Q: What does GGA-PBE give for monoclinic Co₃Nb₂MgSb₃ (space group Cc)?
A: The average volume per atom is 17.8 A^3/atom.

Task: estimate the HSE result for trigonal GaLiCs₂F₆ (space group P3̄m1).
Answer: calculated band gap 8.97 eV

Task: estimate the HSE result for orthorhombic thulium(III) sulfide (space group Fddd).
Answer: average volume per atom 24.7 A^3/atom
Experiment gives Tm2S3 (R-3c) a volume of 24.11 Å³/atom (diffraction).

Q: What does r²SCAN+D4 give for tetragonal NbNI (space group P4/nmm)?
A: The calculated density is 5.07 g/cm³ and the total density of states (TDOS) at EF is 0.57 per eV per atom.

Q: What does r²SCAN+U give for Sr2FeSbO6 (space group C2/m)?
A: The calculated density is 5.97 g/cm³ and the energy relative to the most stable decomposition products is -41 meV atom⁻¹.

Task: estimate the r²SCAN result for rhombohedral Ga₄InCo₅ (space group R3̄m).
Answer: largest atomic magnetic moment 0.99 μ_B, magnetisation μ0M 0.19 T and magnitude of the spin polarisation P at the Fermi energy 2 %

Task: estimate the r²SCAN+U result for tetragonal Fe₂Ca₃O₅Cl₂ (space group I4/mmm).
Answer: average volume per atom 14.4 A^3/atom

Task: estimate the r²SCAN result for orthorhombic AlLiSiO₄ (space group I2₁2₁2₁).
Answer: calculated density 2.95 g/cm³, energy relative to the most stable decomposition products 66 meV atom⁻¹ and energy of cohesion 6.00 eV atom⁻¹
When AlLiSiO4 (α-eucryptite) is measured, the density is 2.67 g/cm³.

Task: estimate the GGA-PBE result for tetragonal FeSc₂H₂ (space group I4/mmm).
Answer: magnetic moment 0.00 μB per atom

Q: What does HSE give for K2Ag3Au3S4 (space group P-3m1)?
A: The calculated band gap is 2.24 eV.

Task: estimate the HSE result for hexagonal ThOCl₂ (space group P6₃/mmc).
Answer: calculated direct gap Eg^dir 5.05 eV

Q: What does r²SCAN give for orthorhombic NiGeAs (space group Pmn2₁)?
A: The magnetic moment is 0.00 μB per atom.

Task: estimate the r²SCAN+U result for tetragonal TaTiO₄ (space group I4₁md).
Answer: calculated density 7.09 g/cm³ and energy relative to the most stable decomposition products -53 meV atom⁻¹

Q: What does r²SCAN+U give for orthorhombic FeNdSr₂O₅ (space group Ima2) (remark: the crystal is unstable)?
A: The energy cost of O₂ loss is 6.07 eV per molecule.

Q: What does r²SCAN+U give for CuVO2 (space group C2/c)?
A: The average volume per atom is 11.2 A^3/atom.

Q: What does r²SCAN give for tetragonal In₃Au₉Sm₂ (space group P4̄m2)?
A: The calculated density is 14.16 g/cm³ and the total density of states (TDOS) at EF is 0.364 per eV per atom.